Computed values

Task: estimate the PBE result for monoclinic Ga4Sb3As (Cm, No. 8).
Answer: computed band gap 0.00 eV
Measurements on GaAs0.25Sb0.75 (alloy, F-43m) find a band gap of 0.68 eV (polycrystal, 300 K, optical).

Task: estimate the PBEsol result for M'-YTaO4.
Answer: computed band gap 3.97 eV
Measurements on it find an optical gap of 5.1 eV (at an unstated temperature, from absorption and luminescence, on a powder).

Task: estimate the HSE06@PBE result for a 2D sheet of MoSeTe (two layers, parallel, Te over Mo).
Answer: computed band gap 1.16 eV

Task: estimate the GW (G0W0@PBE) result for monoclinic SnGeSeS (Pm, No. 6) (2 + 2 superlattice).
Answer: computed band gap 0.88 eV

Task: estimate the PBE result for RuRhCoNi (Pm) (1 + 1 superlattice).
Answer: computed band gap 0.00 eV

Q: What does HSE06@PBE give for tetragonal CsSnClI2 (P4/mmm, No. 123)?
A: The computed band gap is 0.81 eV.

Q: What does HSE06 give for monoclinic MgCdZn2O4 (Pm, No. 6) (1 + 1 superlattice)?
A: The computed band gap is 2.31 eV.

Q: What does MS2 give for monoclinic Ta2HfNbV2C4 (Pc, No. 7) (2 + 2 superlattice)?
A: The computed band gap is 0.00 eV.

Q: What does HSE06@PBE give for a 2D sheet of MoTe2?
A: The computed band gap is 1.64 eV.

Q: What does GW (G0W0@PBE) give for AlGaN2 (Pmc21) (1 + 1 superlattice)?
A: The computed band gap is 4.11 eV.

Q: What does HSE06 give for cubic Rb2Se?
A: The computed band gap is 2.83 eV.

Q: What does HSE06 give for a sheet of BiSbSeTe2?
A: The computed band gap is 1.13 eV.